crystal & symmetry & case & method & remark & result & measured \\
\hline
Cu3Rh2 & #166 & - & AM05 & - & atomic volume 12.4 Å3/atom & - \\
Sc5SeO4 & R-3m & - & DFT-PBEsol & - & atomic volume 12.3 Å3/atom & - \\
NiPt2Fe8Mn & #25 & - & DFT (r2SCAN) & doubtful: it includes the strain energy of another functional's geometry & E_f -0.01 eV/atom & - \\
NiFe & #221 & in the unit cell of FePd & WC & - & net magnetic moment μ 1.86 μB/atom & unstrained NiFe (alloy, Fm-3m): saturation moment per atom = 1.64 μB (magnetic induction) \\
LiNa2AgO2 & I4/mmm & - & MACE-MPA-0 (machine-learned potential) & - & E_f -1.16 eV/atom & - \\
GaInSTe & #46 & - & DFT (LDA) & doubtful: it includes the strain energy of another functional's geometry & E_f -0.24 eV/atom & - \\
C30H12O4 & #2 & - & rVV10 & doubtful & conduction-band effective mass 3.01 m_e & - \\
SrRhO3 & Imma & - & DFT (r2SCAN) & - & density of states N(E) averaged over approximately EF ± 0.2 eV 0.432 states/eV per atom; spin polarisation near the Fermi level -94.29 %; maximum spin magnetic moment on a single atom 0.593 μ_B & - \\
BaLuP2O8 & P-3m1 & at 2 GPa & r2SCAN+SOC & - & density of states N(E) averaged over approximately EF ± 0.4 eV 0.802 states/eV per atom & - \\
ZrTiPd2Cu2Al2 & P-4m2 & +2.25% uniaxial strain along [001] & HSE12s & - & calculated VBM–CBM gap 0.00 eV & - \\
Sc5SiSe4S & #12 & -3% (001) biaxial strain & DFT (LDA) & - & calculated VBM–CBM gap 0.00 eV & - \\
NaSrGeNbO6 & #216 & - & BEEF-vdW & - & calculated VBM–CBM gap 3.07 eV & - \\